Computed values

[BEEF-vdW] SrTiNiAs2 (I-4m2): DOS near E_F (about ±0.4 eV) = 0.418 states/eV per atom
[DFT (PBEsol)] Cd₂Ru₃O₈ (cadmium ruthenium oxide) (C2/m, no. 12): DOS near E_F (about ±0.4 eV) = 0.535 states/eV per atom, G_Hill = 41.89 GPa, Young's modulus E in the Hill approximation = 115.3 GPa, max. atomic spin moment m_s = 0.883 Bohr magnetons, Hill-averaged Poisson ratio = 0.377, polycrystalline longitudinal sound velocity = 5.493 km s⁻¹
[DFT (PBEsol)] Co-Pd-Au-In compound CoPdAu₂In (P3m1, no. 156), ε_[0001] = +1%, uniaxial: DOS near E_F (about ±0.4 eV) = 0.937 states/eV per atom, max. atomic spin moment m_s = 1.869 Bohr magnetons, ΔE vs. the undeformed cell = 0.848 meV per atom, uniaxial normal stress (compression negative) = 1.511 GPa
[TM] Ag₆BiSbO₈ (R3, no. 146): DOS near E_F (about ±0.4 eV) = 0.312 states/eV per atom
[r2SCAN+rVV10] TiMo₂SnS₈ (titanium molybdenum tin sulfide) (P2/m, no. 10), 4 GPa: DOS near E_F (about ±0.4 eV) = 0.303 states/eV per atom
[DFT (r2SCAN)] Mn-Sn compound Mn₃Sn₂ (Pnma, no. 62), (001)-plane biaxial strain: -0.75%: DOS near E_F (about ±0.4 eV) = 0.625 states/eV per atom, electron spin polarization in an energy window around E_F = -30.18 %, max. atomic spin moment m_s = 3.291 Bohr magnetons; vs measured: unstrained Mn3Sn2 (Pnma): ordered moment 2.3 μB (powder, for Mn, neutron diffraction at low temperature)
[r2SCAN+SOC] MoNbS₄ (molybdenum niobium sulfide) (Pmmn, no. 59), in the MoReS₄ lattice: DOS near E_F (about ±0.4 eV) = 0.492 states/eV per atom
[LAK] NbWRu₂Ni₄Si₁₀ (C2, no. 5), 4.5 GPa: DOS near E_F (about ±0.4 eV) = 0.219 states/eV per atom